Computed values

wurtzite CdTe [P63mc], (11-20) surface, 4.6 Å film by DFT-PBEsol -> calculated Eg 2.29 eV; vs measured: CdTe (wurtzite, P63mc): band gap = 1.53 eV (nanostructure, micro-photoluminescence)
α-anhydrous cadmium sulfate [Pmn21, orthorhombic], (100) face, t_film = 13.0 Å by r²SCANh+D4 -> calculated Eg 4.64 eV
gallium mononitride by DFT-PBE -> calculated Eg 1.74 eV; vs measured: band gap = 3.4 eV (wurtzite, at Γ)
cesium potassium sodium selenide (CsKNa2Se2) [P-4m2, tetragonal] by DFT-HSE06 -> calculated Eg 2.40 eV
Rb2ClBr [P4/mmm, tetragonal], (110) face, t_film = 11.6 Å by PBE0@PBE -> calculated Eg 5.77 eV
stumpflite (PtSb), (10-10) face, t_film = 11.0 Å by vdW-DF-C09 -> calculated Eg 0.00 eV; vs measured: bulk PtSb (B8_1, P63/mmc): band gap = 0 eV (a metal, no gap)
LaSi2NbO8 [I-4m2, tetragonal], (100) face, t_film = 3.5 Å by HSE06@PBE -> calculated Eg 3.41 eV
Hg2SSe [P3m1, trigonal], (11-20) face, t_film = 8.7 Å by DFT-PBE -> calculated Eg 0.92 eV
wurtzite zinc telluride, (10-10) face, t_film = 15.1 Å by HSE06@PBE -> calculated Eg 2.29 eV; vs measured: ZnTe (P63mc): band gap = 2.3 eV (nanostructure, micro-photoluminescence of single nanowires at room temperature)
Fe-Co compound FeCo2 [P-3m1, trigonal], (0001) face, t_film = 12.3 Å by DFT (LDA) -> calculated Eg 0.00 eV
hafnium titanate [P21/m, monoclinic], (010) face, t_film = 5.8 Å by DFT-HSE06 -> calculated Eg 5.86 eV; vs measured: HfTiO4 (orthorhombic, Pbcn): optical gap = 3.42 eV (film, as deposited, indirect allowed transition, XPS Hf:Ti 0.48:0.52, optical absorption)
HfPtSe3Te [Pm, monoclinic], two-dimensional structure, 1 ML by rev-vdW-DF2 -> calculated Eg 0.00 eV
w-BN [P63mc], (10-10) surface, 6.6 Å film by DFT-HSE06 -> calculated Eg 5.56 eV; vs measured: bulk BN (hexagonal, P63/mmc): band gap = 6.4 eV (approximate)
strontium calcium titanium oxide (SrCaTi2O6) [I-42m, tetragonal], (100) face, t_film = 10.9 Å by DFT-PBE -> calculated Eg 2.62 eV
orthorhombic calcium dihydride, (100) face, t_film = 5.9 Å by HSE06@PBE -> calculated Eg 4.42 eV
Ga2Ta3 [P4/mbm] by RPBE -> calculated Eg 0.00 eV
gallium aluminum nitride (GaAl3N4) [P3m1, trigonal], (11-20) face, t_film = 6.3 Å by HSE06@PBE -> calculated Eg 3.78 eV; vs measured: Al0.75Ga0.25N (alloy, wurtzite, P63mc): band gap = 5.25 eV (film, 300 K, deep-UV photoluminescence)
magnesium zinc selenide (MgZnSe2) [P3m1, trigonal] by PBE0@PBE -> calculated Eg 3.40 eV
Ga2BAsSb2 [Imm2, orthorhombic], (100) face, t_film = 5.9 Å by DFT (LDA) -> calculated Eg 0.00 eV
bismuth sulphide [R-3m, rhombohedral], two-dimensional structure, N = 3 layers by HSE06@PBE -> calculated Eg 1.36 eV; vs measured: bulk Bi2S3 (Pnma): band gap = 1.3 eV (298 K)
ReSTe [F-43m, cubic] by DFT-PBEsol (remark: doubtful: the gap is so narrow that the bands may be crossed or inverted) -> calculated Eg 0.08 eV
rhombohedral tetraaluminium tricarbide, (11-20) face, t_film = 6.7 Å by DFT-r2SCAN -> calculated Eg 1.72 eV; vs measured: bulk Al4C3 (R-3m): band gap = 3.0 eV (approximate value)
alpha-gallium sesquioxide [R-3c, rhombohedral], (0001) face, t_film = 9.1 Å by PBE0@PBE -> calculated Eg 5.02 eV; vs measured: bulk Ga2O3 (α, corundum, R-3c): band gap = 5.1 eV
MoSeTe [P-3m1], sheet, 3 layers by rev-vdW-DF2 -> calculated Eg 0.51 eV
lithium copper bromide (LiCuBr2) [Pmn21, orthorhombic], (100) face, t_film = 6.0 Å by DFT-PBEsol -> calculated Eg 2.37 eV
Hg3O2Cl2 [P21/c, monoclinic], (001) face, t_film = 9.6 Å by DFT-PBE (remark: doubtful: the cells may differ in a second way, such as a distortion that only some of them made, so their differences needn't come from the stated change) -> calculated Eg 1.71 eV
germanium(II) sulfide [R3m, rhombohedral], (11-20) face, t_film = 7.5 Å by HSE06@PBE -> calculated Eg 1.40 eV; vs measured: bulk GeS (phase not stated): band gap = 1.65 eV (indirect, bulk)
GaAl2PAs2 [P3m1, trigonal], (11-20) face, t_film = 4.0 Å by DFT-PBE -> calculated Eg 1.95 eV
ZrPtGe2 [Pmn21], (100) surface, 6.2 Å film by PW91 -> calculated Eg 0.00 eV
hafnium(IV) silicate [I41/amd, tetragonal] by DFT-PBE -> calculated Eg 5.47 eV; vs measured: HfSiO4 (amorphous): band gap = 6.0 eV
indium(II) selenide [R3m, rhombohedral] by HSE03 -> calculated Eg 0.89 eV; vs measured: band gap = 1.29 eV (γ)
Ga2AlInO6 [Cm] by PBE+D3 -> calculated Eg 2.32 eV